Simulation summary

PBEsol run on ZrNi2Si2 [P4/nmm], substitutional hafnium impurity at the zirconium site (Hf_{Zr}), substitution level 1/8 finished: average DOS within approximately ±0.4 eV of the Fermi level = 0.479 states/eV per atom
HISS run on Be7FeCu8 [Cmmm], intermediate defect pair (remark: doubtful: it includes the strain energy of another functional's geometry) finished: energy change ΔE on forming the pair from isolated defects = -0.814 eV
PBEsol run on (110)-oriented CaIr2Sn2 surface [P4/nmm], 4.4 Å thick film (remark: doubtful) finished: average DOS within approximately ±0.2 eV of the Fermi level = 0.467 states/eV per atom
CAM-B3LYP run on 8H-ZnS [P63mc], I substituting for S (site 1 of 4), 1 in 32 finished: calculated gap between the highest occupied and lowest unoccupied levels = 0.000 eV
SCAN+rVV10 run on MoP [P3m1] finished: average DOS within approximately ±0.4 eV of the Fermi level = 0.374 states/eV per atom
PBEsol run on (001)-oriented Au6CuIn2 surface [P4_2/mnm], 8.0 Å thick film finished: surface formation energy = 1.15 J/m^2
PBEsol run on (100)-oriented ordered In0.5Ga0.5S0.5Se0.5 surface [Pmn2_1], 9.7 Å thick film finished: average nearest-neighbor distance ⟨dNN⟩ = 2.389 angstrom, extent of the slab's atomic coordinates along the surface normal = 8.259 angstrom, smallest interatomic separation = 2.182 angstrom
PBEsol run on CuGe2As3 [Imm2], (100) surface, 5.9 Å film finished: calculated band-gap energy = 0.00 eV
rev-vdW-DF2 run on CoNiCu [P4/nmm] finished: net magnetization = 0.67 μB per atom
r2SCAN run on Fr5Br2I3 [C2/m], (110) surface, 15.2 Å film finished: surface formation energy = 0.19 J/m^2
SG4 run on (100)-oriented SrAu2ZnSn surface [I-4m2], 4.4 Å thick film finished: average DOS within approximately ±0.2 eV of the Fermi level = 0.726 states/eV per atom
PBEsol run on beta-AgI [P6_3mc] finished: atomic volume = 33.5 Å^3/atom [measured: volume 34.03 Å³/atom (diffraction)]
PBEsol run on (110)-oriented IrRhZnSn surface [F-43m], 8.8 Å thick film finished: WF = 4.92 eV
r2SCAN+D3(BJ) run on Bi5SbSe2Te7 [P1] finished: a-axis length = 4.311 angstrom, b-axis length = 11.42 angstrom, unit-cell parameter c = 11.48 angstrom
r2SCAN run on ordered NbAs0.375P0.625 [Cmm2], neutral vacant phosphorus site (Va_{P}) (site 1 of 3), vs. pure elements, 32 atoms/cell finished: ΔEf = 4.42 eV
r2SCAN+rVV10 run on Fe5Co3B8 [Pm], neutral vacant iron site (Va_{Fe}) (site 3 of 5), vs. pure elements, 32 atoms/cell (remark: doubtful: it includes the strain energy of another functional's geometry) finished: ΔEf = 1.63 eV
WC run on InAl4Sb5 [I-4m2], (100) surface, 4.4 Å film (remark: doubtful: it includes the strain energy of another functional's geometry) finished: surface formation energy = 0.53 J/m^2
HSE06 run on Pb3S2Te [P-1], neutral vacant lead site (Va_{Pb}) (next to 5 S and 1 Te), 24 atoms per supercell finished: calculated widest band gap in the vicinity of the Fermi level = 1.053 eV, calculated gap between the highest occupied and lowest unoccupied levels = 0.000 eV
BLYP run on (100)-oriented Co2PdNi surface [I-4m2], 5.4 Å thick film finished: WF = 4.28 eV
HSE06 run on (100)-oriented EuCuOSe surface [P4/nmm], 3.9 Å thick film finished: net magnetization = 1.53 μB per atom
HSE06 run on (110)-oriented Ti4CuZn surface [P4/mmm], 10.3 Å thick film finished: average DOS within approximately ±0.2 eV of the Fermi level = 0.691 states/eV per atom
r2SCAN run on Sr8Ag [I4/mmm], (001) surface, 6.6 Å film finished: average DOS within approximately ±0.2 eV of the Fermi level = 1.129 states/eV per atom
HSE06 run on (001)-oriented Pt2NiCu3 surface [I4_1/amd], 5.5 Å thick film finished: calculated band-gap energy = 0.00 eV
PBEsol run on TaIr, thin (101)-oriented layer, slab thickness ca. 11 Å, Miller indices {210} in the underlying cubic lattice, Co substitution at the outermost Ir positions finished: average nearest-neighbor distance ⟨dNN⟩ = 2.565 angstrom, thickness d from the bottommost to the topmost atom = 8.863 angstrom, distance from a substituted site to the nearest host atom in the film = 2.435 angstrom